First-principles data

| Crystal | Symmetry | System | experimental value | Theory | Volume [Å³/atom] |
|---|---|---|---|---|---|
| NbAg | R-3m | - | - | PET-OMAD-S (machine-learned potential) | 17.0 |
| Ge5Si3 | P3m1 | +1% uniaxial strain along [11-20] | - | DFT-PBE | 22.6 |
| In₄PAsSb₂ | R3m | +1% isotropic strain within the (0001) plane | - | SevenNet-0 (machine-learned potential) | 32.6 |
| dimagnesium plumbide | Fm3̄m | [110] axis strained uniaxially by -2% | unstrained Mg2Pb (Fm-3m): volume 26.62 Å³/atom (diffraction) | EAM (force field) | 30.7 |
| wurtzite cadmium monosulfide | P6₃mc | - | volume 25.12 Å³/atom (diffraction) | CHGNet 0.3.0+D3(BJ) (machine-learned potential) | 25.3 |
| Ga₂Re | P6₃/mmc | - | - | DFT-PBEsol | 15.8 |
| InCuSSe | P3m1 | - | - | PBE+D3(BJ) | 22.9 |
| Pb₃SnS₄ | Cmmm | pressure: 6 GPa | - | DFT-PBEsol | 23.2 |
| LaYCl₆ | P6̄ | +2% isotropic strain within the (0001) plane | - | DFT-PBE | 26.2 |
| Zr₂SrBaO₆ | Amm2 | [001] axis strained uniaxially by +2.4% | - | DFT-PBEsol | 14.5 |
| NbRbF₃ | Pm3̄m | pressure: 16 GPa | - | DFT-PBE | 14.2 |
| NiAs-type molybdenum mononitride | P6₃/mmc | [0001] axis strained uniaxially by -4.5% | unstrained MoN (P63mc): volume 10.01 Å³/atom (diffraction) | DFT-PBE | 9.9 |